Calculated properties

| compound | space group | method | result | experiment |
|---|---|---|---|---|
| InTe | P63/mmc | PET-OMat-S+D3(BJ) (machine-learned potential) | volume 35.4 Å^3/atom | InTe (Fm-3m): volume = 29.22 Å³/atom (diffraction) |
| Ba2HfNbO6 | P4/mmm | DFT-r2SCAN | electronic DOS in a window of about ±0.2 eV centered on the Fermi energy 0.244 states/eV per atom | - |
| AlAsSe2Te2 | P-6m2 | PBE+D3(BJ) | heat of formation -0.13 eV per atom | - |
| Sb2S3 | C2/m | PBE+D4 | calculated smallest direct gap 0.534 eV | Sb2S3 (Pnma): smallest direct gap = 1.72 eV (single crystal, optical absorption) |